First-principles data

Sn6SiC (P3m1), +1.5% biaxial strain in the (0001) plane
functional: DFT (PBEsol)
remark: without LO-TO splitting
highest-frequency Γ mode without LO–TO splitting: 521 cm^-1

PbCdSn2Se4 (No. 10), +1.5% strain applied along the [100] axis
functional: GAM
remark: without LO-TO splitting
highest-frequency Γ mode without LO–TO splitting: 137 cm^-1

MoSi2-type Ti2Pd (No. 139), -1.5% equibiaxial strain in (100)
functional: DFT (PBEsol)
remark: without LO-TO splitting
highest-frequency Γ mode without LO–TO splitting: 325 cm^-1

LaIn2BiTe4 (No. 10), +3.6% equibiaxial strain in (001)
functional: r2SCAN meta-GGA
remark: without LO-TO splitting
highest-frequency Γ mode without LO–TO splitting: 123 cm^-1

Cr3Ga (No. 225)
functional: MACE-MPA-0 (machine-learned potential)
remark: without LO-TO splitting
highest-frequency Γ mode without LO–TO splitting: 256 cm^-1

rhombohedral perovskite potassium niobate, -1% equibiaxial strain in (11-20)
functional: r2SCAN+D3(BJ)
remark: without LO-TO splitting
highest-frequency Γ mode without LO–TO splitting: 580 cm^-1
experimental value: unstrained KNbO3 (R3m): highest zone-centre phonon 600 cm⁻¹ (A1(TO) frequency)

rock-salt lead selenide (No. 225), -1.2% strain applied along the [111] axis
functional: DFT-LDA
remark: without LO-TO splitting
highest-frequency Γ mode without LO–TO splitting: 62 cm^-1
experimental value: unstrained PbSe (NaCl type, Fm-3m): zone-centre TO phonon 44 cm⁻¹ (77 K)

ordered Mg0.4Cd0.6S (No. 166)
functional: DFT (PBEsol)
remark: without LO-TO splitting
highest-frequency Γ mode without LO–TO splitting: 354 cm^-1

SiO2 (silica) (No. 5), -1.5% strain applied along the [100] axis
functional: r2SCAN meta-GGA
remark: without LO-TO splitting
highest-frequency Γ mode without LO–TO splitting: 1212 cm^-1
experimental value: unstrained SiO2 (P42/mnm): highest zone-centre phonon 966.2 cm⁻¹ (Raman)

ordered Hg0.4Cd0.6S0.8Se0.2 (No. 160), +1% equibiaxial strain in (0001)
functional: DFT (PBEsol)
remark: without LO-TO splitting
highest-frequency Γ mode without LO–TO splitting: 284 cm^-1

LaNi2BiC (No. 63)
functional: r2SCAN meta-GGA
remark: without LO-TO splitting
highest-frequency Γ mode without LO–TO splitting: 931 cm^-1

InScMo2O8 (No. 164)
functional: DFT (PBEsol)
remark: without LO-TO splitting
highest-frequency Γ mode without LO–TO splitting: 966 cm^-1

Ba2InTaO6 (barium indium tantalate) (No. 225)
functional: r2SCAN meta-GGA
remark: without LO-TO splitting
highest-frequency Γ mode without LO–TO splitting: 817 cm^-1

Ba2SrPbPt2O6 (Cm), +1.6% biaxial strain in the (010) plane, other dimensions held
functional: SevenNet-l3i5 (machine-learned potential)
remark: without LO-TO splitting
highest-frequency Γ mode without LO–TO splitting: 561 cm^-1

ordered In0.4Al0.6P0.4As0.6 (No. 160)
functional: PET-MAD-S 1.6 (machine-learned potential)
remark: without LO-TO splitting
highest-frequency Γ mode without LO–TO splitting: 435 cm^-1

TiPtCu4 (No. 216), +3% [110]/[001] shear strain
functional: r2SCAN meta-GGA
remark: without LO-TO splitting
highest-frequency Γ mode without LO–TO splitting: 387 cm^-1